- TiMoN2 (P-6m2), (11-20) surface, 5.7 Å film: PBEsol average nearest-neighbor distance ⟨dNN⟩ 2.033 Å, film thickness measured between the outermost atomic centers 4.163 Å, minimum atomic pair distance r_min 1.973 Å
- In2PAs (R3m), (11-20) surface, 4.2 Å film: PBEsol calculated smallest direct gap 1.709 eV
- MgCd2Te3 (P3m1), (11-20) surface, 9.3 Å film: PBE CBM depth below vacuum 3.81 eV
- alpha-calcium difluoride: PET-OMat-S (machine-learned potential) average volume per atom 14.0 A^3/atom [observed: volume = 13.59 Å³/atom (diffraction)]
- CuAl4 (Immm), neutral aluminum vacancy (next to 11 Al and 1 Cu), aluminum-rich, 35 atoms/cell: r2SCAN (remark: doubtful: it includes the strain energy of another functional's geometry) defect formation energy 0.58 eV
- Sc3Ga2AlN6 (Cm): PBEsol unit cell dimension a 11.65 Å, unit-cell parameter b 3.347 Å, lattice parameter c 7.736 Å, density 4.297 g cm⁻³, average nearest-neighbor distance ⟨dNN⟩ 1.962 Å, β (conventional cell) 99.26 degrees
- Cd3S2Se (Imm2), neutral sulfur on the selenium site, supercell size: 30 atoms: r2SCAN average outward displacement of the defect's nearest neighbors -0.086 Å, maximum host-atom displacement 0.086 Å
- yttrium monobromide (P-3m1): PET-OMat-S (machine-learned potential) (remark: doubtful: it includes the strain energy of another functional's geometry) heat of formation -1.31 eV atom⁻¹
- Si2CGe (P3m1): GFN1-xTB (tight binding) average DOS within approximately ±0.4 eV of the Fermi level 0.069 states/eV per atom
- Zr2SnPtS8 (C2/m): LDA (remark: doubtful) me* 0.54 m0
- Mg3CdZn4O8 (R-3m): SevenNet-l3i5 (machine-learned potential) compression modulus 159 GPa
- In2SeS (R3m): PET-MAD-S 1.6+D3(BJ) (machine-learned potential) (remark: without LO-TO splitting) highest phonon wavenumber at q = 0 (without LO–TO splitting) 279 cm^-1
- 3C-SiC (F-43m), (110) surface, 4.6 Å film, hydrogen-capped: PBE E_surf with the bulk solid and H2 molecules as reference states -0.114 J m⁻²
- CsKAgInCl6 (F-43m): PBEsol me* 0.26 m0
- SrAl4 (I4/mmm), yttrium replacing strontium, site fraction 1/5: PBEsol unit cell dimension a 4.375 Å, lattice parameter c 11.14 Å, doped-site bond distance d_avg, averaged over the 16 nearest neighbours 3.426 Å, lattice volume change on a per-atom basis -2.176 %
- LaLuN2 (P4/mmm), (110) surface, film 7.5 angstroms in thickness: LDA average nearest-neighbor distance ⟨dNN⟩ 2.348 Å, film thickness measured between the outermost atomic centers 5.248 Å, minimum atomic pair distance r_min 2.232 Å